First-principles data

Calculations on EuAu3Ga (space group I4mm, No. 107) with MACE-MPA-0 (machine-learned potential) (remark: doubtful: it relaxed to a cell whose proportions differ from the given one's by over 8%; without LO-TO splitting) yield a highest zone-center phonon of 204 cm⁻¹.
Calculations on TiRuPtZn (space group F-43m, No. 216) with GGA-PBEsol yield a volume of 13.9 Å³ per atom.
With PET-MAD-S 1.6 (machine-learned potential), we obtain for Sc2Ag2Cu2MgIn (space group P-4m2, No. 115) (keeping the Sc2Ag2Cu2InGa lattice) a shear modulus (Hill average) of 34.02 GPa, a Young's modulus (Hill average) of 91.54 GPa, an elastic constant C11 of 163.2 GPa, an elastic constant C12 of 45.11 GPa, an elastic constant C13 of 88.58 GPa and an elastic constant C33 of 117.6 GPa.
Calculations on BaIrPtO6 (space group P312, No. 149) (biaxially strained by +0.5% in the (0001) plane) with M06-SX yield a largest spin moment on one atom of 1.607 μB.
Calculations on YTiAu6 (space group P1, No. 1) (P1-ordered, unlike-pair fraction 67%) with PET-OMat-S (machine-learned potential) yield a volume of 18.7 Å³ per atom.
With LDA, we obtain for a freestanding sheet of B2NSb (biaxially strained in plane by +2.25%) (remark: without LO-TO splitting) a highest zone-center phonon of 1114 cm⁻¹.
With GGA-PBEsol, we obtain for Hg2Zn5S5Se2 (space group R3m, No. 160) (biaxially strained by -0.8% in the (0001) plane) an electron effective mass of 0.09 electron masses.
Calculations on InO (space group P41212) with r²SCAN yield a density of 4.940 g/cm³, a mean distance to the nearest neighbour of 2.068 Å, a lattice constant a of 5.899 Å, a lattice constant c of 10.11 Å and a mean distance from the In site to its 3 nearest neighbours of 2.097 Å.
Calculations on Ca2PdAu3Ga2 (space group P3m1) with optB88-vdW (remark: doubtful: it includes the strain energy of another functional's geometry) yield a formation energy of -0.69 eV per atom.
With GGA-PBEsol, we obtain for Pd4In3Sb (space group Cmmm, No. 65) (remark: doubtful) a density of states within about 0.2 eV of the Fermi level of 0.461 states/eV per atom.
Calculations on CuInGa4Se8 (space group P-42m, No. 111) with r²SCAN yield a volume of 24.7 Å³ per atom.
With GGA-PBEsol, we obtain for Mn6CN2 (space group P-31m, No. 162) (under 10 GPa) a density of states within about 0.2 eV of the Fermi level of 0.922 states/eV per atom, a spin polarisation near the Fermi level of 14.83 %, a largest spin moment on one atom of 1.667 μB, a magnetocrystalline anisotropy (positive for an easy axis) of 0.048 meV/atom, a magnetocrystalline anisotropy per volume (positive for an easy axis) of 0.856 MJ/m³ and an orbital moment of the most magnetic element of 0.009 μB.
In experiments on MnCoGe (hexagonal Ni2In-type, P63/mmc), the ordered moment is 2.4 μB (for Mn, NMR). Calculations on MnCoGe (space group I4mm, No. 107) with LDA (VWN) yield a density of states within about 0.2 eV of the Fermi level of 0.788 states/eV per atom, a mean Fermi velocity of 2.653 10⁵ m/s, a spin polarisation near the Fermi level of -0.51 % and a largest spin moment on one atom of 1.916 μB.
Calculations on C28H32ZnO9 (space group C2) with rVV10 (remark: doubtful: the cell isn't fully relaxed) yield a lowest optical phonon at the zone centre (negative if imaginary) of 28.95 cm⁻¹.
With HSE, we obtain for PbCuO2 (space group Cmmm, No. 65) a volume of 13.9 Å³ per atom.
With r²SCAN, we obtain for Hf2ZrNi4Si4 (space group Immm, No. 71) (+2% axial strain along [001] at fixed cross-section) a mean distance to the nearest neighbour of 2.466 Å, a shortest distance from Ni to its first shell of neighbours of 2.351 Å and a longest distance from Ni to its first shell of neighbours of 2.823 Å.